At the PBE level, a (001) film of HfO2 (about 8 Å thick, with Zr for the outermost Hf) shows an electron affinity χ of 2.11 eV.
According to r²SCAN, orthorhombic ZrVZn in #74 has a DOS near E_F (about ±0.4 eV) of 1.037 states/eV per atom.
According to r²SCAN+rVV10, a neutral Ir vacancy in Sr3Ir2O7 in Ccce (48-atom cell, from the pure elements) (remark: doubtful: it includes the strain energy of another functional's geometry) has an energy of formation of 2.00 eV.
According to PBE, orthorhombic InGa3Sb3As in #38 has a ΔH_f of -0.19 eV atom⁻¹.
According to r²SCAN, the tetragonal ZrO2 (100) surface in #137 (10.8 Å thick layer) has a surface energy γ of 1.26 J m-2. In experiments on ZrO2 (tetragonal, P42/nmc), the mean surface energy is 0.9 J/m² (powder, nanostructure, surface enthalpy, nanocrystalline, area from XRD crystallite size, oxide melt solution calorimetry).
At the LDA level, tetragonal TaNbW2CN3 in #99 shows a unit-cell parameter a of 3.008 Å, a unit-cell parameter c of 9.050 Å, a calculated density of 14.11 g/cm3, a ⟨d_NN⟩ of 2.154 Å, an average distance between Nb and its 6 nearest neighbours of 2.198 Å and an average distance between W and its 6 nearest neighbours of 2.198 Å.
At the RPBE+SOC level, a (10-11)-cut slab of Zr (about 10 Å thick, with yttrium in place of the outermost zirconium) shows a work function Φ of 3.26 eV.
At the PET-MAD-S 1.6+D3(BJ) (machine-learned potential) level, orthorhombic LiBiI4 in #74 shows a cell volume per atom of 37.0 Å³ per atom.
According to GLLB-SC, rhombohedral GeBiSbTe4 in #160 has a m_h* (harmonic average over directions) of 0.080 m_0.
At the r²SCAN+D3(BJ)-ATM level, monoclinic Ta6S6AsSe5 in #8 (far configuration) shows a DOS near E_F (about ±0.4 eV) of 0.649 states/eV per atom and a pair interaction energy (negative = attractive) of -0.064 eV.
At the PBE+rVV10L level, a neutral O vacancy (next to 1 Mg and 3 Zn) in MgZnO2 in P3m1 (36-atom cell, from the pure elements) (remark: doubtful: it includes the strain energy of another functional's geometry) shows an energy of formation of 4.11 eV.
At the optB88-vdW level, an atomically thin sheet of α-SnO (layer count 3) shows an IP of 4.39 eV. As measured, SnO (P4/nmm) has an ionisation energy of 4.65 eV (film, p-type, measured in air, photoelectron spectroscopy in air).
According to r²SCAN, a neutral Ti-site vacancy in orthorhombic ordered Hf0.5Ti0.5Si2 in #22 (cell size N_atoms = 36) has a DOS near E_F (about ±0.4 eV) of 0.347 states/eV per atom.
According to PBEsol, orthorhombic AlW2 in #69 has a cell volume per atom of 15.3 Å³ per atom.
According to PET-MAD-S 1.6 (machine-learned potential), monoclinic PdTa2S4Te2 in #8 (remark: doubtful: it includes the strain energy of another functional's geometry) has a ΔH_f of -0.78 eV atom⁻¹.
At the PBEsol level, collapsed tetragonal CaFe2As2 shows a unit-cell parameter a of 3.936 Å, a unit-cell parameter c of 10.20 Å, a calculated density of 6.341 g/cm3, a ⟨d_NN⟩ of 2.448 Å and a minimum nearest-neighbour distance of 2.282 Å. When it is measured, a = 3.894, c = 11.746 Å (powder X-ray diffraction).
According to r²SCAN, the monoclinic KAgSb2S4 (100) surface in #5 (17.1 Å thick layer) has a ⟨d_NN⟩ of 2.526 Å, a film thickness t from the outermost nuclear positions of 16.91 Å and a minimum nearest-neighbour distance of 2.409 Å.
At the vdW-DF-cx level, tetragonal La3YO4I4 in #107 shows a cell volume per atom of 25.1 Å³ per atom.
At the optB86b-vdW level, a neutral Se-on-S antisite in trigonal HfSSe in #156 (relative to the pure elements, supercell of 27 atoms) (remark: doubtful: it includes the strain energy of another functional's geometry) shows an energy of formation of 0.64 eV.
According to MS2, a sheet of WMoSTe3 in Pmc21 (2 layers) has a calculated electronic band gap of 0.69 eV.
At the r²SCAN+SOC level, TiSiO4 in C2 shows a cell volume per atom of 17.5 Å³ per atom.
According to r²SCAN+D3(BJ), a neutral Se vacancy in NbWS2Se2 in P-6m2 (24-atom cell, from the pure elements) (remark: doubtful: the cells may differ in a second way, such as a distortion that only some of them made, so their differences needn't come from the stated change) has an energy of formation of 3.36 eV.
At the LDA level, the monoclinic In2GaAl3As6 (100) surface in #12 (20.4 Å thick layer) shows a calculated electronic band gap of 0.00 eV.
According to LDA, an atomically thin sheet of yellow TlI (1L) has an IP of 5.16 eV. In the lab, TlI (Cmcm) shows an ionisation energy of 5.6 eV (p-type).